Calculated properties

ilmenite lithium metaniobate by GGA-PBE → volume 11.4 Å^3/atom; vs expt.: volume 11.26 Å³/atom (diffraction)
Cd₂AsBr, nanosheet, in-plane uniaxial ε = +2.4%, ⊥ shortest lattice translation by GGA-PBEsol → work function 4.67 eV
1T-SnSSe, uniaxial strain ∥ [112̄0]: +1.2% by HSE → computed band gap 1.35 eV; vs expt.: SnSSe (alloy, P-3m1): band gap 1.59 eV (nanostructure, diffuse reflectance)
RuTa₂NbO₈ [Cmmm] by MACE-MPA-0 (machine-learned potential) → Hill-averaged shear modulus GH 66.33 GPa, isotropic Young's modulus in the Voigt–Reuss–Hill (VRH) scheme 179.9 GPa, Poisson's ratio νH in the Hill approximation 0.356, isotropic aggregate VP 6.093 km s⁻¹, isotropic aggregate VS 2.879 km s⁻¹, θD from the mean sound velocity 423.4 K
β-dimolybdenum nitride by PW91 → electronic DOS in a window of about ±0.2 eV centered on the Fermi energy 0.681 states/eV per atom
ordered Mg₀.₅Zn₀.₅Se [P3m1] by PBE+D3(BJ) → mean electronic dielectric constant ε∞ 5.916, mean long-wavelength refractive index 2.432
AgCu₂AuSn₂ [I4mm] by revPBE+D3(BJ) → electronic DOS in a window of about ±0.2 eV centered on the Fermi energy 0.337 states/eV per atom
cadmium(II) selenide, nanosheet by GGA-PBEsol → electron affinity χ 4.69 eV
GaAlNP [Pmm2] by GGA-PBEsol (remark: without LO-TO splitting) → highest optical phonon frequency at Γ 573 cm-1
CoFe₃B₄ [Pm], (010)-plane biaxial strain: -3.6% by GGA-PBE → largest B–ligand distance in the first coordination shell 1.854 Å, lattice strain Δd/d0 of the (010) planes 4.542 %
Zr₄CN₃ [Cmmm] by r²SCAN → electronic DOS in a window of about ±0.2 eV centered on the Fermi energy 0.277 states/eV per atom
elemental antimony [P6/mmm] by RPBE+D3 → volume 28.6 Å^3/atom; vs expt.: Sb (R-3m): volume 29.99 Å³/atom (78 K, diffraction)